First-principles data

BaIrSiO6 [P312], +2% uniaxial strain along [11-20]
functional: r2SCAN+rVV10
mean atomic volume: 14 Å3/atom

Al$_{2}$PdCuHf$_{2}$ [C2/m]
functional: r2SCAN
calculated bandgap energy: 0.0 eV

MgS (magnesium sulphide) [F$\bar{4}$3m]
functional: PBEsol
ε(0): 7
measured: MgS (rock salt, Fm-3m): static permittivity = 11

SnGe2Si2 [R3m]
functional: PBEsol
formation energy from the elements: 0.1 eV atom⁻¹

GaHg$_{2}$AgSe$_{4}$ [I$\bar{4}$2m]
functional: HSE06
calculated lowest direct band-gap energy E$_{dir}$: 0.560 eV

BAsO$_{4}$ (boron arsenate) [F$\bar{4}$3m]
functional: HISS+SOC
calculated lowest direct band-gap energy E$_{dir}$: 7.372 eV

Si$_{5}$GeS$_{12}$ [C2]
functional: PBEsol
mean atomic volume: 26 Å3/atom

ZrSnS4 [I-4]
functional: HSE06
calculated bandgap energy: 2.4 eV

AlY$_{3}$Mg$_{2}$ [P$\bar{3}$m1]
functional: r2SCAN-L
calculated bandgap energy: 0.0 eV

Mg$_{3}$CaSe$_{4}$ [Cm], uniaxial strain ε = -2.4% along [010]
functional: PBEsol
ε(0): 7

GaAlBaB$_{2}$O$_{7}$ [R3], uniaxial ε_[11$\bar{2}$0] = +2.4%, ε$_{⊥}$ = 0
functional: PBEsol
softest optical mode frequency at q = 0 (negative if unstable): 39.52 1/cm
mean clamped-ion dielectric constant: 2.621
long-wavelength index of refraction (isotropic average): 1.619

K$_{4}$H$_{2}$ClBr [P2/m], under 6 GPa
functional: LDA
calculated lowest direct band-gap energy E$_{dir}$: 3.914 eV

VMnAl2 [F-43m], -3% uniaxial strain along [110], other dimensions held
functional: r2SCAN
softest optical mode frequency at q = 0 (negative if unstable): 226.8 1/cm

In2Sb2S3Se3 [R3m]
functional: r2SCAN+D3(BJ)
mean atomic volume: 25 Å3/atom

Cu3Rh2Pt [P3m1], on the lattice of Ru3Rh2Pt
functional: HSE06
D(E) averaged from about 0.2 eV below to about 0.2 eV above E$_{F}$: 0.444 states/eV per atom
spin polarization near the Fermi level: -13.50 %
largest atomic spin magnetic moment: 0.736 Bohr magnetons

Sr3La2O5Te [P4/mmm]
functional: HSE06
mean atomic volume: 22 Å3/atom

TeO$_{2}$ (tellurium dioxide) [Fdd2], under 15 GPa
functional: HSE06
calculated bandgap energy: 4.3 eV
measured: TeO2 (α, P41212) at ambient pressure: optical gap = 3.75 eV

AsSeCl [P3m1], under 2 GPa
functional: DSH
calculated bandgap energy: 1.7 eV

TiHf$_{2}$Te$_{6}$ [P$\bar{3}$m1], under biaxial strain of -1% in the (0001) plane
functional: rVV10
mean atomic volume: 30 Å3/atom

CoW [P4/mmm]
functional: LDA
formation energy from the elements: 0.0 eV atom⁻¹

ordered Sc$_{0.125}$In$_{0.75}$Ga$_{0.125}$N [P3m1]
functional: PBEsol
G$_{VRH}$: 54.97 GPa
VRH-averaged elastic modulus E: 146.0 GPa
elastic tensor component C$_{11}$: 221.4 GPa
elastic tensor component C$_{12}$: 109.5 GPa
elastic tensor component C$_{13}$: 95.17 GPa

ordered Hg$_{0.25}$Zn$_{0.75}$S$_{0.25}$Te$_{0.75}$ [P3m1], +2.4% equibiaxial strain in (10$\bar{1}$0), other strain components zero
functional: revPBE0
calculated lowest direct band-gap energy E$_{dir}$: 1.106 eV
energy difference ΔE with respect to the unstrained lattice: 11.02 meV atom⁻¹
direction-averaged in-plane stress σ$_{ip}$ (positive for tension): 2.415 GPa

PtSrBaBr [P2$_{1}$/m]
functional: MACE-MPA-0 (machine-learned potential)
G$_{VRH}$: 10.26 GPa
VRH-averaged elastic modulus E: 26.71 GPa
Poisson's ratio ν$_{H}$ in the Hill approximation: 0.302
longitudinal sound speed in the polycrystalline material: 2.423 km s⁻¹
v$_{t}$ (polycrystal): 1.290 km s⁻¹
elastic-constant Debye temperature T$_{D}$: 132.9 K

Au2TeS3 [Cc]
functional: PBEsol
mean Au-site bond distance (CN = 4): 2.676 Å

Ga$_{4}$InN$_{3}$As$_{2}$ [R3m]
functional: HSE06
formation energy from the elements: -0.1 eV atom⁻¹

InLiRb$_{2}$F$_{6}$ [Fm$\bar{3}$m]
functional: LDA
calculated lowest direct band-gap energy E$_{dir}$: 5.754 eV

AuNO$_{2}$F$_{6}$ [P2/m], under 2 GPa
functional: rVV10
mean atomic volume: 12 Å3/atom

CaIn$_{2}$O$_{4}$ (calcium indate) [Cmcm], at the lattice parameters of CaSc$_{2}$O$_{4}$
functional: HSE06
calculated bandgap energy: 3.6 eV
measured: unstrained CaIn2O4 (orthorhombic, Pnma): band gap = 3.88 eV (powder, diffuse reflectance)

RhMo$_{3}$ [P6$_{3}$/mmc], at the lattice parameters of Ru$_{3}$Rh
functional: AM05
calculated bandgap energy: 0.0 eV

Sc2S [P-3m1]
functional: HSE06
mean atomic volume: 21 Å3/atom

Zr4Cu3In [P4/mmm]
functional: SevenNet-0 (machine-learned potential)
remark: without LO-TO splitting
highest-frequency Γ mode without LO–TO splitting: 176 1/cm

InGa3NAs3 [Pm]
functional: OFR2
formation energy from the elements: -0.3 eV atom⁻¹